Simulation summary

crystal; symmetry; observed; theory; result
Ta2O5; C2/m; -; r2SCAN; "elastic constant (C11) 187 GPa; elastic constant (C12) 120 GPa; elastic constant (C13) 85.0 GPa; elastic constant (C22) 230 GPa; elastic constant (C23) 73.9 GPa; elastic constant (C33) 98.3 GPa"
L12 YPd3; Pm-3m; -; r2SCAN; "permittivity at 633 nm (ε1) 17; permittivity at 633 nm (ε2) 11"
SnCuMg; P63mc; SnCuMg (F-43m): volume 20.09 Å³/atom (diffraction); r2SCAN; volume 19 Å³ per atom
Bi2TbLi3S6; C2/m; -; r2SCAN; "electron density of states mass 1.0 m_e; effective density of conduction states at 300 K 2.7e+19 per cm³; distance to the next conduction band 0.62 eV; hole mass 0.49 m_e; hole density of states mass 0.67 m_e; effective density of valence states at 300 K 1.4e+19 per cm³"
C15H13NO3; P-1; -; r2SCAN+rVV10; "field gradient Vzz (N) -4.69 ×10²¹ V/m²; field gradient's asymmetry (N) 0.26; quadrupole coupling size (N) 2.32 MHz; highest NQR line (N) 1.88 MHz"
CuIr4Ca2Ge3; P-4m2; -; r2SCAN; resistivity times mean free path along worst axis 38.0 ×10⁻¹⁶ Ω m²
Zn5Pt2Y; Immm; -; r2SCAN; "states at Fermi level with spin-orbit coupling 0.35 per eV per atom; cohesive energy with spin-orbit coupling 3.28 eV/atom"
C4H4N6S2; C2/c; -; r2SCAN+rVV10; "electron density of states mass 14 m_e; effective density of conduction states at 300 K 1.3e+21 per cm³; distance to the next conduction band 0.00 eV; hole mass 14 m_e; hole density of states mass 15 m_e; effective density of valence states at 300 K 1.5e+21 per cm³"
Zn4As2Se; Cmcm; -; r2SCAN; "field gradient Vzz (Se) -3.91 ×10²¹ V/m²; field gradient's asymmetry (Se) 0.04"
RhBa6P2Cl3; C2/m; -; r2SCAN+rVV10; "electron density of states mass 4.9 m_e; effective density of conduction states at 300 K 2.8e+20 per cm³; distance to the next conduction band 0.06 eV; hole mass 6.8 m_e; hole density of states mass 13 m_e; effective density of valence states at 300 K 1.1e+21 per cm³"
HPOF2; Pbca; -; r2SCAN+rVV10; "electron density of states mass 1.8 m_e; effective density of conduction states at 300 K 6.1e+19 per cm³; distance to the next conduction band 0.00 eV; hole mass 14 m_e; hole density of states mass 24 m_e; effective density of valence states at 300 K 3e+21 per cm³"
RuCoMgP2; I-4m2; -; r2SCAN; "wavelength (dip in reflectance) 420 nm; reflectance (dip in reflectance) 35 %"